Calculated properties

A nanosheet of gallium monotelluride was studied in HSE03, where its ionization energy equals 5.6 eV. Within PBE+D3(BJ), a sheet of SnBiSbSe4 (remark: doubtful) is found to have an ionization energy of 5.6 eV. Within PBE0@PBE, a nanosheet of AgBr4Sb (space group P2/m) (3 layers) is found to have an ionization energy of 7.5 eV. A nanosheet of beta-gallium monosulfide (2 layers) was studied in rev-vdW-DF2, where its ionization energy equals 6.2 eV. In the lab, GaS (P63/mmc) shows an ionisation energy of 6.5 eV (ultraviolet photoemission in ultrahigh vacuum). a (11-20)-oriented CdS2Zn surface (space group P3m1) (3.9 Å film) was studied in r2SCAN, where its ionization energy equals 6.5 eV. A nanosheet of HfSSe (space group P3m1) (2 layers) was studied in r2SCAN+rVV10 (remark: doubtful), where its ionization energy equals 6.0 eV. The (101) surface of PtS (space group P42/mmc) (9.0 Å film) was studied in HSE06, where its ionization energy equals 6.1 eV. Within PBE+D3(BJ), a nanosheet of Janus PtSSe (space group P3m1) (2 layers) (remark: doubtful) is found to have an ionization energy of 5.7 eV.